Simulation summary

crystal, space group, system, experiment, method, remark, result
Fe4Ag5, "I4/mmm, No. 139", lattice fixed to that of Fe4Pt5, -, DFT (PBEsol), without LO-TO splitting, top optical phonon 290 cm-1
Zn2SiO4 phase II, -, at p = 9 GPa, Zn2SiO4 (R-3) at ambient pressure: volume 12.46 Å³/atom (diffraction), r²SCAN+D3(BJ)-ATM, -, volume 10.6 Å³/atom